Computed values

rocksalt ScSe (Fm-3m)
functional: PBEsol
volume: 20 Å³ per atom
measured: volume 20.09 Å³/atom (diffraction)